Task: estimate the GGA-PBEsol result for nickel in #194 (ferromagnetic order).
Answer: volume 10 Å³/atom
In the lab, Ni (Fm-3m) shows a volume of 10.94 Å³/atom (diffraction).

Task: estimate the r²SCAN result for PdPtSi2 in Pmn21 (+1% biaxial strain in the (001) plane).
Answer: volume 15 Å³/atom

Q: What does PET-OMat-S (machine-learned potential) give for the cobalt nickel silicide Co₂NiSi₆ in #139 (biaxially strained by +2.4% in the (001) plane)?
A: The volume is 13 Å³/atom.

Q: What does GGA-PBE give for SnSi₂Ge₃ in #119 (biaxially strained by +3% in the (001) plane)?
A: The volume is 25 Å³/atom.

Q: What does r²SCAN give for the gold tin antimonide AuSn₈Sb in #21 (at a pressure of 8 GPa)?
A: The volume is 25 Å³/atom.

Task: estimate the GGA-PBEsol result for CrNbCSi in #160.
Answer: volume 12 Å³/atom

Task: estimate the PET-OMat-S (machine-learned potential) result for intermetallic BaMg₂Bi₂ in #164.
Answer: volume 35 Å³/atom
In experiments on it, the volume is 33.63 Å³/atom (diffraction).

Q: What does MACE-MPA-0 (machine-learned potential) give for the indium aluminum gallium oxide In₂AlGaO₆ in #146?
A: The volume is 11 Å³/atom.